According to BEEF-vdW, MoAs2 (space group P-6m2, no. 187) (keeping the CrAs2 lattice) (remark: without LO-TO splitting) has a highest optical phonon frequency at Γ of 361 cm^-1.
According to PBEsol, MoBiAs (space group Cmc21) has a minimum optical phonon frequency ω_min at the Γ point (imaginary modes negative) of 61.53 cm^-1.
At the r²SCAN+rVV10 level, Cd2Zn3SSe4 (space group R3m, no. 160) (under biaxial strain of -3% in the (11-20) plane) shows a strain energy Es of 14.12 meV atom⁻¹ and an avg. in-plane stress (+ = tension) of -3.091 GPa.
According to r²SCAN+rVV10, HfSnSe4 (space group C2/m) has a ΔHf of -0.94 eV per atom.
According to r2SCAN, Ga6AlP3Sb4 (space group R3m, no. 160) has a minimum optical phonon frequency ω_min at the Γ point (imaginary modes negative) of 31.06 cm^-1, an isotropic average of the lattice thermal conductivity tensor at 300 K of 17.21 W/m-K, a lattice contribution to the thermal conductivity normal to the c axis at 300 K of 19.65 W/m-K, a lattice contribution to the c-axis thermal conductivity at 300 K of 12.32 W/m-K and an average κL at 300 K (isotopically pure) of 17.54 W/m-K.
According to PET-MAD-S 1.6 (machine-learned potential), Pd7Au (space group C2/m, no. 12) has a ΔHf of 0.01 eV per atom.
According to r2SCAN, L12 ZrRh3 (space group Pm-3m) has a cell volume per atom of 15.2 Å3/atom. In the lab, ZrRh3 (Pm-3m) shows a volume of 15.14 Å³/atom (diffraction).
According to PBEsol, Na3Ca3AsSb2 (space group P-62m) has a cell volume per atom of 26.8 Å3/atom.